Simulation summary

BGaNP, point defect Ga_B× in a sheet, supercell size: 32 atoms; PBEsol (remark: doubtful: the result may have an error that comes from the set-up or the analysis); mean outward displacement of first-shell atoms from the defect site 0.386 Å
rhombohedral Al₂Ga₂Rh₃ (space group R3̄m, No. 166); r²SCAN-L; density of states N(E) averaged over approximately EF ± 0.4 eV 0.414 states/eV per atom
monoclinic Cl₂Hg₂P (space group C2/m, No. 12), point defect Ag_Hg (next to 1 Cl and 1 P), 1-in-12 replacement; PBEsol; M_tot per cell 0.999 Bohr magnetons; maximum spin magnetic moment on a single atom 0.258 Bohr magnetons
monoclinic AsSSbSe₂ (space group Cm, No. 8); rMS-RPBEl (remark: doubtful: it includes the strain energy of another functional's geometry); formation energy -0.1 eV per atom
chalcopyrite silver aluminium diselenide (space group I4̄2d, No. 122), point defect Co_Al, 10% Co-doped; HSE06 (remark: doubtful: the moment doesn't fit the electron count, so bands are partly filled on this k-mesh); theoretical widest band gap in the vicinity of the Fermi level 2.033 eV; theoretical HOMO-LUMO gap 0.000 eV; M_tot per cell 3.759 Bohr magnetons; maximum spin magnetic moment on a single atom 2.540 Bohr magnetons; vs experiment: undoped AgAlSe2 (I-42d): band gap = 2.55 eV
tetragonal Mo₄V₅ (space group I4/mmm, No. 139), point defect Mo_V× (next to 4 Mo and 4 V), supercell size: 27 atoms; OFR2; density of states N(E) averaged over approximately EF ± 0.4 eV 0.894 states/eV per atom
trigonal CoGePt(112̄0) (space group P3m1, No. 156), 8.1 Å thick film; HSE06 (remark: doubtful); WF 5.0 eV
Rb5Cl4I (space group C2/m); HSE06; theoretical band gap 5.0 eV
CaRh6Ge3Sb (space group P-6m2), neutral Rh vacancy (11-fold site), 33-atom cell, from the pure elements; PET-OMat-S (machine-learned potential); E_f 1.5 eV
monoclinic Mo₂Nb₃W(010) (space group Cm, No. 8), 9.6 Å thick film; r²SCAN; density of states N(E) averaged over approximately EF ± 0.2 eV 1.002 states/eV per atom
monoclinic AlAuTiZn (space group P2/m, No. 10); HSE06; V/N 16 Å3/atom
tetragonal BaPRuZn(100) (space group P4/nmm, No. 129), 4.0 Å thick film; HSE06 (remark: doubtful: it includes the strain energy of another functional's geometry); surface formation energy 1.0 J/m²